formula; space group; system; observed; functional; remark; result
MnSe; Fm-3m; -; density = 5.45 g/cm³, a = 5.45 Å (α, cF8); PBEsol; not the ground state; "crystal density 6.200 g/cc; ⟨dNN⟩ 2.617 Å; lattice constant a 5.235 Å; mean bond length between the Mn site and its 6 nearest neighbours 2.617 Å"
Mn4GaAlC2; P-6m2; -; -; MACE-MPA-0 (machine-learned potential); -; bulk modulus K 123 GPa
ZrS2; -; ultrathin sheet, isotropic in-plane strain of -0.75%; -; PBEsol; without LO-TO splitting; ω_max(Γ) 348 cm^-1
AlTa6SiC4; P-6m2; -; -; PET-OMat-S (machine-learned potential); -; C44 175.1 GPa
TiZrN2; R-3m; at 5 GPa; -; PBEsol; -; DOS near EF (about ±0.2 eV) 0.393 states/eV per atom
CrB-type CaSi; Cmcm; -; volume = 24.22 Å³/atom (diffraction); PBE+D3(BJ); -; atomic volume 23 Å³ per atom
Ni2Pd; P-3m1; -; -; r²SCAN; -; lowest ω_opt(Γ) (< 0 if imaginary) 92.79 cm^-1
TaSe2; -; ultrathin sheet, uniaxial strain of +1.5% parallel to the shortest primitive vector; -; PBEsol; -; "DOS near EF (about ±0.2 eV) 0.786 states/eV per atom; energy difference ΔE with respect to the unstrained lattice 2.101 meV/atom; 2D uniaxial stress σ (positive in tension) 1.300 N/m"
Li2H2OSe; Pm; -; -; PBE+D3(BJ); -; "crystal density 2.603 g/cc; ⟨dNN⟩ 1.463 Å; lattice constant a 3.611 Å; cell parameter along the b axis 3.709 Å; length of lattice vector c 5.308 Å; lattice angle β of the conventional cell 95.83 deg"
Hf3Ni2Si3; Cmcm; -; volume = 15.35 Å³/atom (diffraction); r²SCAN; -; atomic volume 15 Å³ per atom
SiGe5N8; Pm; uniaxial strain ε = +1.5% along [001]; -; r²SCAN; -; atomic volume 12 Å³ per atom
SnSiO4; Cmmm; +3% biaxial strain in the (001) plane, other dimensions held; -; PBEsol; -; "⟨dNN⟩ 1.878 Å; d_min(Si–first shell) 1.825 Å; longest Si–neighbour distance in the first coordination sphere 1.877 Å"
AlGaAu; F-43m; using the CuGaAl cell parameters; -; r²SCAN; -; "DOS near EF (about ±0.2 eV) 0.248 states/eV per atom; avg. Fermi velocity vF 12.52 10⁵ m/s; shear modulus (VRH average) 31.58 GPa; Young's modulus E in the Hill approximation 90.60 GPa; C11 257.5 GPa; C12 216.1 GPa"
Sr2ZrTiO6; P4mm; -; -; PBEsol; -; atomic volume 13 Å³ per atom
VSeO4; P21/c; AFM, alternating (010) planes; -; PBE; doubtful: it includes the strain energy of another functional's geometry; ΔE with respect to the FM-initialized state 1.10 meV per V atom
Sn2TiS3Se3; -; ultrathin sheet, uniaxial strain of +1% parallel to the shortest primitive vector; -; r²SCAN; doubtful; EA 6.0 eV